First-principles data

Task: estimate the r2SCAN result for Ca$_3$GaAs$_3$ (Pnma, #62).
Answer: largest longitudinal-mode acousto-optic figure of merit 45.92 10⁻¹⁵ s³/kg, max. Brillouin FOM (n⁷p²/ρv) 510.2 10⁻⁹ m² s/kg, dn_avg/dP 3.61 10⁻³ per GPa and highest photoelastic stress coefficient 23.44 per TPa

Q: What does Boltzmann equation in r²SCAN give for KCuZrTe3 (Pnma) (temperature: 300)?
A: The isotropic average of the lattice thermal conductivity tensor at 300 K (Boltzmann transport, r2SCAN meta-GGA) is 1.14 W/(m·K), the smallest principal value of the lattice thermal conductivity tensor at 300 K calculated with the r²SCAN functional is 0.38 W/(m·K), the κ$_{ph}$ anisotropy (most conductive over least conductive direction) at T = 300 K in r2SCAN is 5.6, the average frequency-normalised phonon broadening at 300 K at the r2SCAN level is 3.3 % and the off-diagonal fraction κ$_{OD}$/κ$_L$ at 300 K (BTE, r2SCAN) is 14.05 %.

Q: What does r2SCAN give for Al$_3$S$_4$ (Fd-3m, #227)?
A: The enthalpy of formation is -1.1 eV per atom.

Q: What does r²SCAN+rVV10 give for BiOS(103) (I4/mmm, #139)?
A: The surface formation energy is 0.7 J m⁻².

Task: estimate the MPB, on r²SCAN with the gap of HSE06 result for Sr$_2$GaTaO$_6$ (I4/m, #87).
Answer: minimum waveguide pitch (two guides, λ = 633 nm) 1124 nm

Q: What does HSE06 give for Ca$_2$Zr$_3$O$_8$ (C2/m, #12)?
A: The enthalpy of formation is -3.4 eV per atom.

Q: What does Boltzmann equation in r²SCAN give for Ga2GeTe (I-42d)?
A: The off-diagonal fraction κ$_{OD}$/κ$_L$ at 300 K (BTE, r2SCAN) is 1.52 %, the anisotropy factor κ$_{lat}$(max)/κ$_{lat}$(min) at T = 300 K from the BTE with the r2SCAN meta-GGA is 1.10, the smallest principal value of the lattice thermal conductivity tensor at 300 K calculated with the r²SCAN functional is 9.20 W/(m·K), the average relative linewidth ⟨Γ/ω⟩ at 300 K from the r2SCAN phonon Boltzmann equation is 0.93 % and the isotropic average of the lattice thermal conductivity tensor at 300 K (Boltzmann transport, r2SCAN meta-GGA) is 9.80 W/(m·K).

Q: What does r2SCAN give for Mg$_3$Ga$_3$Al(101) (Imm2, #44)?
A: The surface formation energy is 0.7 J m⁻².

Task: estimate the r2SCAN result for Y$_2$AuSi$_3$ (Fddd, #70).
Answer: enthalpy of formation -0.8 eV per atom

Task: estimate the linear response in PBEsol, with spin-orbit coupling result for Zr6ReBi2 (P-62m).
Answer: electron-phonon coupling strength (SOC included) 0.88

Q: What does r²SCAN+rVV10 give for CaCuN (P4$_2$/mmc, #131)?
A: The average volume per atom is 15 Å3/atom.

Task: estimate the r²SCAN+rVV10 result for YSe$_5$(021) (Cmcm, #63).
Answer: surface formation energy 0.2 J m⁻²

Task: estimate the Boltzmann equation in r²SCAN result for alpha-Ga$_4$GeO$_8$.
Answer: off-diagonal fraction κ$_{OD}$/κ$_L$ at 300 K (BTE, r2SCAN) 2.36 %, anisotropy factor κ$_{lat}$(max)/κ$_{lat}$(min) at T = 300 K from the BTE with the r2SCAN meta-GGA 2.42, r2SCAN BTE phonon thermal conductivity κ$_{ph}$ in the direction of poorest heat conduction at 300 K 9.31 W/(m·K), average relative linewidth ⟨Γ/ω⟩ at 300 K from the r2SCAN phonon Boltzmann equation 1.39 %, isotropic average of the lattice thermal conductivity tensor at 300 K (Boltzmann transport, r2SCAN meta-GGA) 15.01 W/(m·K) and mean phonon thermal conductivity κ$_{ph}$ at 300 K and 20 nm grain size calculated with the r2SCAN functional 5.41 W/(m·K)

Task: estimate the r2SCAN result for Mg$_3$MnRh$_4$ (Pmmm, #47).
Answer: enthalpy of formation -0.5 eV per atom

Task: estimate the r2SCAN result for Ti$_2$Sn$_3$ (P4/m, #83).
Answer: enthalpy of formation -0.1 eV per atom

Task: estimate the a search for other structures (HSE06, from learned potentials' guesses) result for BaZn$_2$O$_3$ (Cmc2$_1$, #36).
Answer: energy of the lowest competing structure found in a search relative to this crystal 10 meV per atom

Q: What does r2SCAN give for LaMn$_2$Ge$_2$ (I4/mmm, #139)?
A: The enthalpy of formation is -0.7 eV per atom.

Task: estimate the r2SCAN result for AgSbTe$_2$ (R-3m, #166).
Answer: enthalpy of formation -0.1 eV per atom
Measurements on AgSbTe2 (Fm-3m) find a formation enthalpy of -44.5 kJ/mol (298 K, EMF).

Q: What does r2SCAN give for Ca$_4$Ta$_2$O$_9$ (P-3c1, #165)?
A: The calculated density is 5.49 g cm⁻³, the E$_{hull}$ (compound itself excluded from the hull) is 16 meV per atom and the energy of cohesion is 6.63 eV per atom.

Task: estimate the the Wannier-Mott model (on r²SCAN's masses and permittivity) result for Mg3N2 (Ia-3).
Answer: exciton binding energy E$_b$ (Wannier–Mott model) 0.094 eV and exciton radius in the hydrogenic Wannier-Mott model 15.8 Å

Q: What does r²SCAN+rVV10 give for orthorhombic MgGeN$_2$ (Pna2$_1$, #33)?
A: The total magnetic moment per atom is 0.0 μ_B/atom.

Task: estimate the r2SCAN result for the (110) surface of Dy6Ni2Ga (Immm) (no spin).
Answer: surface formation energy 1.1 J m⁻²

Q: What does r2SCAN give for Pd$_4$Si (Cmmm, #65)?
A: The r2SCAN square-wire resistivity ρ (w = 8 nm, T = 300 K, any SOC correction included) is 17.3 uOhm cm, the Drude relaxation time at 300 K (r2SCAN, with any spin-orbit correction) is 23.5 fs, the ρ$_{ph}$(77 K) from Ziman's formula (r2SCAN, with any SOC correction) is 1.18 uOhm cm, the plasma frequency (r2SCAN, with any SOC correction) is 5.42 eV, the relative increase in electron-phonon resistivity with temperature at 300 K in r²SCAN (spin-orbit correction included, if any) is 0.362 % per K and the ratio of the largest to the smallest principal resistivity is 1.67.

Task: estimate the r²SCAN+U result for Mg$_2$VSbO$_6$ (R3, #146).
Answer: calculated density 4.99 g cm⁻³ and E$_{hull}$ (compound itself excluded from the hull) 30 meV per atom

Q: What does r²SCAN+rVV10 give for pyrite-type GeN2 (Pa-3)?
A: The bulk modulus B is 280 GPa.
When it is measured, the bulk modulus is 284 GPa.

Q: What does HSE06 give for Ca$_2$Sn$_3$O$_8$ (C2/m, #12)?
A: The theoretical smallest direct gap is 4.65 eV, the calculated density is 5.21 g cm⁻³ and the E$_{hull}$ (compound itself excluded from the hull) is -3 meV per atom.

Q: What does r2SCAN give for the (100) surface of CaMgF4 (P21/c)?
A: The VBM depth below vacuum is 7.9 eV.

Task: estimate the r2SCAN result for Mg$_2$GeO$_4$(11-1) (C2/m, #12).
Answer: VBM depth below vacuum 5.9 eV

Task: estimate the r2SCAN result for BaCaAg$_3$ (Cmcm, #63).
Answer: bulk modulus B 37 GPa

Task: estimate the r²SCAN+rVV10 result for PtSnSe (P2$_1$3, #198).
Answer: total magnetic moment per atom 0.0 μ_B/atom

Q: What does r2SCAN give for Cu2HgSnTe3Se (Cm)?
A: The bulk modulus B is 51 GPa.

Task: estimate the r²SCAN+rVV10 result for ZrSe$_2$S (P2$_1$/m, #11).
Answer: enthalpy of formation -1.3 eV per atom